DFT results

ordered W0.25Mo0.75S2 (P-6m2, hexagonal); HSE06@PBE; calculated smallest direct gap: 2.263 eV
4H-GeC (P63mc), -2% biaxial strain in the (0001) plane; DFT (r2SCAN); lattice constant a: 3.163 Å; lattice constant c: 10.63 Å; density: 6.107 g/cm³; mean distance to the nearest neighbour: 1.948 Å; shortest distance from C to its first shell of neighbours: 1.947 Å; longest distance from C to its first shell of neighbours: 1.983 Å
La2O6PbTi (R-3, rhombohedral); MACE-MPA-0+D3(BJ) (machine-learned potential); formation energy: -3.02 eV per atom
CdSeTe3Zn3 (P3m1, trigonal); DFT (PBEsol); lattice constant a: 4.273 Å; lattice constant c: 14.15 Å; density: 5.716 g/cm³; mean distance to the nearest neighbour: 2.604 Å; shortest distance from Te to its first shell of neighbours: 2.616 Å; longest distance from Te to its first shell of neighbours: 2.743 Å
F9Fe2K3Mg (Cmmm, orthorhombic); DFT (r2SCAN); calculated gap between filled and empty bands at the mesh's k-points, which can be wider than the band gap (0 if under 0.1 eV): 0.56 eV
LiOsSi2O6 (Fm-3m); MACE-MPA-0 (machine-learned potential) (remark: without LO-TO splitting); highest zone-center phonon: 780 cm⁻¹
BaBiCa (I4/mmm, tetragonal); DFT (PBE); shear modulus (Hill average): 16.70 GPa; Young's modulus (Hill average): 40.40 GPa; elastic constant C11: 40.16 GPa; elastic constant C12: 2.26 GPa; elastic constant C13: 17.67 GPa; elastic constant C33: 73.11 GPa
B3N2P (Imm2, orthorhombic), uniaxial [100] strain of -0.8%; GFN1-xTB (tight binding); energy relative to the unstrained cell: 0.857 meV/atom; uniaxial stress, positive in tension: -4.444 GPa
MoSiC2 (P3m1), at 4 GPa; PET-MAD-S 1.6 (machine-learned potential); volume: 11.3 Å³ per atom
LaP4Ru4Y (C2/m, monoclinic); MACE-MPA-0 (machine-learned potential); formation energy: -1.04 eV per atom
WGeSi (Cm); DFT (PBEsol); formation energy: -0.22 eV per atom
Br2ClCsPb (P4/mmm, tetragonal), uniaxial [100] strain of -3%; DFT (r2SCAN); calculated smallest direct gap: 1.869 eV; vs observed: unstrained Br2ClCsPb (alloy, Pnma): band gap = 2.59 eV
CdSn3O4, sheet, on the lattice of PbSn3O4; DFT (PBEsol) (remark: doubtful); ionization energy: 4.51 eV
CuMnSb (I-4m2, tetragonal); rSCAN; density of states within about 0.4 eV of the Fermi level: 0.188 states/eV per atom; largest spin moment on one atom: 4.212 μB; vs observed: CuMnSb (cubic half-Heusler, F-43m): ordered moment = 3.9 μB (for Mn)
ordered CdS0.5Se0.5 (Pmn2_1, orthorhombic); DFT (PBEsol); lowest optical phonon at the zone centre (negative if imaginary): 36.00 cm⁻¹
Bi2InSb3Se9, sheet; PBE+D3(BJ); calculated band gap: 0.75 eV